Calculated properties

PBEsol run on pyrochlore Y₂Mn₂O₇ finished: total magnetic moment per atom = 0.55 μB per atom [experimental value: saturation moment per atom 0.4818 μB (powder, 5 K, magnetization versus field)]
PBE run on orthorhombic ZnCoNiO₄ in Imma finished: total magnetic moment per atom = 0.14 μB per atom